In experiments on Ag3Sn (Pmmn), the volume is 18.49 Å³/atom (diffraction). According to r2SCAN meta-GGA, epsilon-Ag3Sn has a volume of 18.8 Å³ per atom.
According to r2SCAN meta-GGA, Ca5MnO6 in C2/m has a volume of 13.2 Å³ per atom.
At the rev-vdW-DF2 level, TaWS4 in P-6m2 shows a volume of 18.5 Å³ per atom.
At the r2SCAN meta-GGA level, ZnO2 in Pa-3 shows a volume of 9.6 Å³ per atom.
According to HSE06 hybrid DFT, SrGe2O5 in Pbam has a volume of 11.6 Å³ per atom.
According to r2SCAN meta-GGA, LiGeSbTe3 in P3m1 has a volume of 28.3 Å³ per atom.
According to HSEsol, ordered CaTe0.8Se0.2 in I-4m2 has a volume of 36.4 Å³ per atom.
According to r2SCAN meta-GGA, Hf2Pd3P3 in Pnma has a volume of 16.2 Å³ per atom.
According to r2SCAN meta-GGA, Ti5CN4 in C2/m has a volume of 9.6 Å³ per atom.
At the r2SCAN meta-GGA level, MgHgCd2S4 in I-42m shows a volume of 24.8 Å³ per atom.
When Mg2V2O7 (P21/c) is measured, the volume is 11.74 Å³/atom (diffraction). At the HSE06 hybrid DFT level, α-magnesium pyrovanadate shows a volume of 11.7 Å³ per atom.
At the r2SCAN meta-GGA level, Ni2Ru in C2/m shows a volume of 11.6 Å³ per atom.
At the r2SCAN meta-GGA level, Na3Sn2 in R-3m shows a volume of 28.7 Å³ per atom.
At the optB86b-vdW level, PbBiS2F in P4/nmm shows a volume of 22.7 Å³ per atom.
In the lab, KInW2O8 (P-3c1) shows a volume of 17.56 Å³/atom (diffraction). According to r2SCAN meta-GGA, potassium indium double tungstate (KInW2O8) in P-3m1 has a volume of 17.8 Å³ per atom.
According to r²SCAN+rVV10, La4IrSe3 in R-3m has a volume of 28.0 Å³ per atom.